When GaCu2AgTe4 in #121 (under biaxial strain of +2% in the (001) plane, other dimensions fixed) is calculated with GGA-PBEsol, the density of states within about 0.2 eV of the Fermi level is 0.606 states/eV per atom, the energy relative to the unstrained cell is 7.658 meV/atom and the mean in-plane stress, positive in tension is 2.255 GPa.
We ran MVS on C10H14O4Pt in P-1 (at 6 GPa) and found that its computed smallest direct gap is 2.467 eV.
When CaSnN2 in Pmmn is calculated with r²SCAN, the volume is 15.3 Å³/atom.
When ZnN6 in #5 (at 4 GPa) is calculated with TPSSh, the computed band gap is 3.80 eV.
When PtZr3S6Se2 in R-3m (+1.6% uniaxial strain along [0001]) is calculated with PET-OMat-S (machine-learned potential), the volume is 23.7 Å³/atom.
When C24H12Cl4N4O2S8 in #2 (at 1 GPa) is calculated with mBEEF, the density of states within about 0.4 eV of the Fermi level is 0.076 states/eV per atom.
We ran GGA-PBEsol on BaNiPb2 in Cmcm (+1% uniaxial strain along [100], other dimensions held) and found that its density of states within about 0.2 eV of the Fermi level is 0.689 states/eV per atom, its energy relative to the unstrained cell is 0.635 meV/atom and its uniaxial stress, positive in tension is 0.705 GPa.
When C18H12N4 in P-1 (at 2 GPa) is calculated with r2SCAN+D3(BJ), the volume is 9.3 Å³/atom. As measured, C18H12N4 (P-1) at ambient pressure has a volume of 11.19 Å³/atom (295 K, diffraction).
We ran PET-OMat-S (machine-learned potential) on Ni4PtFe3 in #47 (+1% uniaxial deformation along [100]) and found that its volume is 11.9 Å³/atom.
We ran RPA@r2SCAN on Pd2Ni2GeTi in P4mm and found that its energy of formation is -0.34 eV/atom.
When Al3CoTi4 in #8 is calculated with SOGGA11, the density of states within about 0.2 eV of the Fermi level is 0.971 states/eV per atom.
When elemental nitrogen (N) in #2 (-0.75% uniaxial deformation along [010]) is calculated with LDA, the hole mass (harmonic mean over directions) is 4.926 m_e.
We ran GGA-PBEsol on PdPt5 in C2/m (at 2.5 GPa) and found that its density of states within about 0.2 eV of the Fermi level is 1.743 states/eV per atom.
When Ag4Au in #139 is calculated with vdW-DF-C09, the density of states within about 0.2 eV of the Fermi level is 0.239 states/eV per atom.
We ran r²SCAN on CrCu2SiSe4 in #31 ((100) plane strained biaxially by +1.2%) and found that its longest distance from Si to its first shell of neighbours is 2.321 Å and its strain normal to the (100) plane is -1.276 %.
When Al2In2PAs3 in #35 is calculated with GGA-PBEsol, the volume is 24.7 Å³/atom.